First-principles data

Ti₃NbO₈ (space group P2/m), +1% biaxial strain in the (010) plane, other dimensions held
functional: SevenNet-l3i5 (machine-learned potential)
energy relative to the unstrained structure: 2.843 meV atom⁻¹
mean in-plane stress σ∥ (positive = tensile): 4.018 GPa

NiFe₂ (space group P3̄m1)
functional: LDA (VWN)
total magnetic moment per atom: 1.72 μB/atom

WTiHf₂O₈ (space group Pmmm)
functional: PBEsol
mean atomic volume: 11.6 Å³/atom

Sr2InTaO6 (space group Fm-3m)
functional: LDA
remark: doubtful: it includes the strain energy of another functional's geometry
formation energy from the elements: -3.02 eV atom⁻¹

NiMo₃ (space group Pm3̄m), on the lattice of Fe3Ni
functional: r²SCAN
total magnetic moment per atom: 0.00 μB/atom

InAuPd₂ (space group Fm3̄m), at 5 GPa
functional: LDA
mean atomic volume: 15.5 Å³/atom

YAlO3 (space group Imma)
functional: LDA (VWN)
remark: doubtful: it includes the strain energy of another functional's geometry
energy difference ΔE with respect to the R3̄c phase: -1.92 meV atom⁻¹

Al₂SeS, two-dimensional crystal, +2% biaxial strain in its plane
functional: HSE06@PBE
remark: doubtful
VBM depth below vacuum: 6.48 eV

BiIn (space group P4/mmm)
functional: PBE
remark: doubtful
mean carrier speed at the Fermi energy: 9.274 10⁵ m/s

MnGeO4 (space group Cmmm)
functional: PBE
total magnetic moment per atom: 0.00 μB/atom

cubic barium zirconium oxide (space group Pm3̄m), at 3 GPa
functional: PBE
remark: doubtful
hole effective mass (harmonic mean over directions): 1.196 m_0

WN₂ (tungsten dinitride) (space group P6₃/mmc)
functional: PBEsol
mean atomic volume: 9.5 Å³/atom
experiment: WN2 (R-3m): volume = 13.18 Å³/atom (diffraction)

In2Al3P2As3 (space group Imm2)
functional: revPBE+D3(BJ)
remark: without LO-TO splitting
highest optical phonon frequency at Γ: 424 cm^-1

Mn₃CrLi₄O₈ (space group P1̄)
functional: PBE+U
mean atomic volume: 9.4 Å³/atom

CuIrW₂ (space group Pmm2)
functional: PET-OMat-S (machine-learned potential)
K0: 269 GPa

RbScPBr (space group R3m)
functional: PBE
calculated direct band gap: 2.126 eV

Nb₅Ta (space group P2/m)
functional: PW91
mean atomic volume: 18.2 Å³/atom

GaBP₂ (space group P6̄m2)
functional: LDA
remark: without LO-TO splitting
highest optical phonon frequency at Γ: 617 cm^-1

NiCo₂Ir (space group P3m1)
functional: PET-OMat-S (machine-learned potential)
mean atomic volume: 12.1 Å³/atom

Ni₃Co (space group I4/mmm), +2% uniaxial strain along [001]
functional: PBEsol
electronic density of states near the Fermi level (within about 0.2 eV): 1.262 states/eV per atom
mean carrier speed at the Fermi energy: 2.639 10⁵ m/s
spin polarisation of the electronic states near the Fermi level: -73.92 %
largest single-site spin moment (m_max): 1.734 μ_B
energy relative to the unstrained structure: 2.370 meV atom⁻¹
uniaxial stress (+ tensile, − compressive): 4.022 GPa
experiment: unstrained Ni3Co (Fm-3m): ordered moment = 1.9 μB (for Co, neutron diffraction)

Si2CN4 (space group Aea2)
functional: PBEsol
calculated bandgap: 4.28 eV

Sn₃SiO₈ (space group R3̄), +3% uniaxial strain along [11-20]
functional: PBE0
calculated direct band gap: 3.546 eV

K₂WCl₆ (dipotassium hexachlorotungstate) (space group Fm3̄m), +1% biaxial strain in the (001) plane
functional: MS2
electronic density of states near the Fermi level (within about 0.2 eV): 1.189 states/eV per atom

CuAu-ordered Ga₂PAs (space group P4̄m2), -1.6% biaxial strain in the (001) plane
functional: PBE
lattice constant a: 3.913 angstrom
cell length c: 5.701 angstrom
mass per unit volume: 4.668 g/cm^3
⟨dNN⟩: 2.405 angstrom
shortest bond length from Ga to its first coordination sphere: 2.390 angstrom
longest Ga–neighbour distance in the first coordination sphere: 2.452 angstrom